Q: What does r2SCAN meta-GGA give for InAl3P4 (space group Amm2) (at 6 GPa)?
A: The minimum optical phonon frequency ω_min at the Γ point (imaginary modes negative) is 62.72 1/cm, the lattice thermal conductivity (κ_xx + κ_yy + κ_zz)/3 at 300 K is 35.49 W/m·K and the isotopically pure lattice thermal conductivity κ_pure at 300 K, averaged over x, y and z is 35.56 W/m·K.

Q: What does HSE06 hybrid DFT give for high-temperature tetragonal niobium oxyphosphate (-0.8% biaxial strain in the (100) plane) (remark: without LO-TO splitting)?
A: The highest Γ-point phonon frequency is 1201 1/cm.

Q: What does GAM give for BaSr5SPo3Te2 (space group Cm)?
A: The volume is 40.5 Å³/atom.

Q: What does HSE06 hybrid DFT give for beta-cristobalite silica (space group I-42d) (+4.5% biaxial strain in the (110) plane, other dimensions held) (remark: doubtful)?
A: The minimum optical phonon frequency ω_min at the Γ point (imaginary modes negative) is 75.95 1/cm.

Q: What does revPBE0 give for In3AlP4 (space group Pm)?
A: The volume is 24.5 Å³/atom.

Q: What does MS2 give for K3InCl6 (space group R-3) (remark: doubtful: it includes the strain energy of another functional's geometry)?
A: The formation energy is -1.80 eV/atom.

Task: estimate the BEEF-vdW result for CaSnS2 (space group P4/mmm).
Answer: volume 24.8 Å³/atom

Q: What does HSE06 hybrid DFT give for t-zirconium dioxide?
A: The calculated electronic band gap is 5.73 eV.
When it is measured, the band gap is 5.8 eV (tetragonal).

Task: estimate the r2SCAN meta-GGA result for lithium nitrate (space group R-3c).
Answer: minimum optical phonon frequency ω_min at the Γ point (imaginary modes negative) 137.5 1/cm

Task: estimate the rVV10 result for CFC-12 (space group Fdd2) (at 1.5 GPa).
Answer: volume 17.1 Å³/atom

Task: estimate the r2SCAN+rVV10 result for LaCoP (space group I4_1md) (remark: doubtful: a missing or small moment may come from starting with too little spin, or none).
Answer: volume 18.6 Å³/atom

Q: What does rVV10 give for vacancy-ordered double perovskite cesium zirconium bromide?
A: The calculated electronic band gap is 2.57 eV.
In experiments on Cs2ZrBr6 (Fm-3m), the optical gap is 3.76 eV (nanostructure, UV-visible absorption onset).

Task: estimate the DFT (PBEsol) result for Zn2CdAl3Bi3Te3 (space group Cm).
Answer: highest Gamma-point phonon wavenumber of the calculated cell 298.1 1/cm and ΔH_mix relative to CdAlBiTe (R3m) and ZnAlBiTe (R3m) -1.656 meV per atom

Task: estimate the DFT-LDA result for WIr5Al4 (space group P4/mmm).
Answer: average DOS within approximately ±0.2 eV of the Fermi level 0.286 states/eV per atom

Task: estimate the HSE06 hybrid DFT result for Cu2NiSiO4 (space group P2/m).
Answer: maximum atom-resolved spin moment 1.710 Bohr magnetons

Task: estimate the DFT (PBEsol) result for CsTaOBr3Cl (space group P1).
Answer: formation energy -1.77 eV/atom